r2SCAN meta-GGA run on NaLa3GeSe3 (I4132) finished: net magnetic moment μ = 0.00 μ_B/atom
r2SCAN meta-GGA run on Co5Zn8 (I-43m) finished: average volume per atom = 12.5 A^3/atom
r2SCAN meta-GGA run on Al3PSe3 (Cmc21) finished: average volume per atom = 23.6 A^3/atom
r2SCAN meta-GGA run on TlO2 (I4/mmm) finished: modulus of rigidity = 16 GPa, Young's modulus of elasticity = 46 GPa
r2SCAN+rVV10 run on Nb3F7 (I4/mmm) finished: ΔHf = -2.92 eV per atom
HSE06 hybrid DFT run on Be3AlN3 (P63/mmc) finished: calculated electronic band gap = 5.45 eV
r2SCAN meta-GGA run on PbTcO3 (P31c) finished: largest atomic magnetic moment = 1.44 μ_B, saturation magnetisation μ_0M_s = 0.00 T, lowest energy among non-FM spin configurations, referenced to FM = -216 meV per magnetic atom
r2SCAN meta-GGA run on LaCu2Si2 (I4/mmm) finished: net magnetic moment μ = 0.00 μ_B/atom
r2SCAN+rVV10 run on NdCuTe2 (P21/c) finished: ΔHf = -1.10 eV per atom
r2SCAN meta-GGA run on LiSiB6 (R-3m) finished: bulk modulus = 172 GPa
r2SCAN meta-GGA run on PaCoSn (F-43m) finished: net magnetic moment μ = 0.00 μ_B/atom
r2SCAN+rVV10 run on NaMoAs (P21/m) finished: modulus of rigidity = 20 GPa, Young's modulus of elasticity = 53 GPa
r2SCAN meta-GGA run on GaSiCN (Pmc21) finished: average volume per atom = 10.7 A^3/atom
r2SCAN+rVV10 run on LiGeO2F (Pm) finished: modulus of rigidity = 98 GPa, Young's modulus of elasticity = 244 GPa
r2SCAN meta-GGA run on Co21Cu6Al25Ge2 (Cmmm) finished: average volume per atom = 11.7 A^3/atom
PBEsol ΔSCF, scaled to measurement run on GdLu2Al5O12 (I4122) finished: estimated E_abs (Ce³⁺, lowest 4f→5d) = 2.60 eV
RPBE run on NaLiRh5CuAu4In20 (Cm), (100) surface finished: DFT (RPBE) adsorption energy for O* = 0.13 eV, energy of adsorption of CO (GGA-RPBE) = -1.41 eV, energy of adsorption of O minus that of CO using the Hammer–Hansen–Nørskov revised PBE (RPBE) functional = 1.54 eV
r2SCAN+U run on LiSr8Cu3(AsO4)7(SO4) (P1) finished: calculated electronic band gap = 2.40 eV
r2SCAN meta-GGA run on potassium tetraperoxovanadate(V) (K3V(O2)4) (I-42m) finished: net magnetic moment μ = 0.00 μ_B/atom
r2SCAN+rVV10, without spin-orbit coupling, averaged at 300 K, over all directions run on Cs2AuI5 (I4mm) finished: ⟨mh*⟩ = 0.44 m₀
r2SCAN+rVV10 run on beta-indium sesquiselenide (R-3m) finished: average volume per atom = 25.4 A^3/atom [experimental value: volume 27.85 Å³/atom (diffraction)]
r2SCAN meta-GGA run on (001)-oriented BaNi2P4 surface (Fddd), spin-unpolarized finished: workfunction = 2.76 eV
SCAN run on anti-CdI2-type disilver monofluoride finished: D_calc = 8.86 g/cm³, density of states at the Fermi energy = 0.11 per eV per atom [experimental value: density 8.57 g/cm³]
r2SCAN meta-GGA run on HfCo3B2 (P6/mmm) finished: net magnetic moment μ = 0.00 μ_B/atom